Formula; Space group; System; Theory; Remark; Result; observed
cadmium mercury telluride CdHg3Te4; P-4m2; -; r²SCAN+D4; without LO-TO splitting; highest zone-center phonon frequency 146 cm-1; -
InAlGa2Y2N6; P1; uniaxial strain ∥ [001]: +1.5%, transverse dimensions constant; DFT-LDA; -; mean electron effective mass 0.37 m_e; -
KHg; P-1; +1.5% biaxial strain in the (001) plane; DFT (PBEsol); -; "lattice constant a 6.654 Å; lattice constant b 6.790 Å; lattice constant c 6.936 Å; density 5.456 g/cm³; mean distance to the nearest neighbour 3.258 Å; shortest distance from K to its first shell of neighbours 3.496 Å"; "KHg (P-1): a = 6.59, b = 6.76, c = 7.06 Å (X-ray diffraction, on the paper's own axes); unstrained KHg (KHg type, triclinic, P-1): density = 5.41 g/cm³ (X-ray density, calculated from measured cell)"
TiHf4CN4; R3m; uniaxial [11-20] strain of +0.75%; DFT (PBE); -; volume 11 Å³/atom; -
PdNi3SiGe3; Pm; -; SCAN; doubtful: it includes the strain energy of another functional's geometry; formation energy -0.4 eV/atom; -
Y2S2Te; I41md; -; DFT (PBE); -; "density 3.120 g/cm³; mean distance to the nearest neighbour 2.689 Å; lattice constant a 7.852 Å; lattice constant c 12.76 Å; mean distance from the Y site to its 4 nearest neighbours 2.704 Å"; -
palladium silver germanide Pd3Ag3Ge2; R-3m; at 4 GPa; DFT (PBE); -; "lattice constant a 4.446 Å; lattice constant c 22.50 Å; density 10.19 g/cm³; mean distance to the nearest neighbour 2.691 Å; mean distance from the Ag site to its first shell of neighbours 2.915 Å"; -
cubic SrTiO3; Pm-3m; -3.6% biaxial strain in the (110) plane, other dimensions held; DFT (PBEsol); -; mean electronic relative permittivity 6.280; unstrained SrTiO3 (perovskite, Pm-3m): electronic permittivity = 5.2